First-principles data

| Crystal | Space group | Case | Theory | Remark | Result | lab value |
|---|---|---|---|---|---|---|
| Pb7Se3Te4 | R-3m | - | r²SCAN | doubtful | directionally averaged hole effective mass (harmonic mean) 0.137 m₀ | - |
| La2SiO5 (lanthanum oxyorthosilicate) | C2/c | (001) in-plane biaxial strain of -1.5% | GGA-PBEsol | - | directionally averaged hole effective mass (harmonic mean) 2.181 m₀; energy relative to the unstrained structure 3.057 meV/atom; mean in-plane stress σ∥ (positive = tensile) -1.963 GPa | - |
| BaSrNb4O12 | P2/m | +2.4% biaxial strain in the (100) plane, other dimensions held | r²SCAN | doubtful | directionally averaged hole effective mass (harmonic mean) 1.854 m₀ | - |
| B2SbAs | Cm | +3% uniaxial strain along [100] | GLLB-SC | - | directionally averaged hole effective mass (harmonic mean) 0.281 m₀ | - |
| MgCd2Hg2Te5 | Imm2 | - | AK13 | - | directionally averaged hole effective mass (harmonic mean) 0.309 m₀ | - |
| YBr3 (yttrium bromide) | R-3 | - | HLE17 | - | directionally averaged hole effective mass (harmonic mean) 2.591 m₀ | - |
| KCdCO3H | P-6m2 | - | vdW-DF-cx | doubtful | directionally averaged hole effective mass (harmonic mean) 4.118 m₀ | - |
| C34H44 | P-1 | at p = 0.5 GPa | r2SCAN+D3(BJ) | doubtful: the cell isn't fully relaxed | directionally averaged hole effective mass (harmonic mean) 6.509 m₀ | - |
| RbCdBiBr6 | P312 | - | r²SCAN | doubtful: two programs disagree under PBEsol | directionally averaged hole effective mass (harmonic mean) 7.319 m₀ | - |
| tetragonal strontium hafnate | I4/mcm | uniaxial strain ∥ [110]: +1.5%, transverse dimensions constant | r²SCAN | doubtful: two programs disagree under PBEsol | directionally averaged hole effective mass (harmonic mean) 2.163 m₀ | - |
| WSe2 (tungsten diselenide) | P-6m2 | - | r2SCAN+rVV10 | - | directionally averaged hole effective mass (harmonic mean) 0.935 m₀ | WSe2 (1H monolayer, P63/mmc): hole mass = 0.42 m_e (monolayer, doped, scanning SET compressibility) |
| Ba2SeH2 | I4/mmm | +1.6% strain applied along the [100] axis | HSE | doubtful: two programs disagree under PBEsol | directionally averaged hole effective mass (harmonic mean) 1.948 m₀ | - |
| Ca2SF2 | P-3m1 | - | DFT-LDA | doubtful | directionally averaged hole effective mass (harmonic mean) 1.093 m₀ | - |
| AgAlSnO4 | I-4 | - | r²SCAN | doubtful: the gap is so narrow that the bands may be inverted | directionally averaged hole effective mass (harmonic mean) 3.251 m₀ | - |
| PbCO3 (lead carbonate) | Pmmn | at p = 2 GPa | DFT-LDA | doubtful | directionally averaged hole effective mass (harmonic mean) 2.422 m₀ | - |
| Hg2Zn3S5 | R3m | - | DFT-LDA | - | directionally averaged hole effective mass (harmonic mean) 0.219 m₀ | - |